compound & space group & system & theory & volume [Å³/atom] & experiment \\
\hline
NaSbF6 & Fm-3m & - & DFT-PBEsol & 18.4 & volume 17.13 Å³/atom (diffraction) \\
rock-salt TiN & Fm-3m & - & DFT-PBEsol & 9.3 & volume 9.49 Å³/atom (diffraction) \\
cubic TiC & - & +1.2% isotropic strain within the (001) plane & rev-vdW-DF2 & 10.3 & unstrained TiC (Fm-3m): volume 10.13 Å³/atom (diffraction) \\
cubic CdF$_2$ & - & - & DFT-PBEsol & 13.0 & volume 13.03 Å³/atom (diffraction) \\
ordered Si$_{0.5}$Ge$_{0.5}$ & P$\bar{6}$m2 & -3.6% isotropic strain within the (10$\bar{1}$0) plane & BLYP & 22.1 & - \\
alpha-quartz SiO$_2$ & - & at 8 gigapascals & PET-OMAD-S (machine-learned potential) & 10.9 & SiO2 (P3221) at ambient pressure: volume 12.56 Å³/atom (diffraction) \\
MgO & - & - & DFT-PBEsol & 9.3 & volume 9.35 Å³/atom (300 K, diffraction) \\
CoNiSn$_2$ & P4/mmm & - & DFT-PBEsol & 15.2 & - \\
ordered Cd$_{0.5}$Zn$_{0.5}$Se & P$\bar{4}$m2 & - & PBEsol+D3 & 24.3 & - \\
cubic BAs & F-43m & +1.2% biaxial strain in the (111) plane & PET-OMAD-S (machine-learned potential) & 13.9 & unstrained BAs (F-43m): volume 13.63 Å³/atom (diffraction) \\
3C-SiC & F$\bar{4}$3m & at 6 gigapascals & GFN1-xTB (tight binding) & 11.0 & SiC (F-43m) at ambient pressure: volume 10.35 Å³/atom (diffraction) \\
Heusler ZrNi$_2$Al & - & - & EAM (force field) & 14.8 & - \\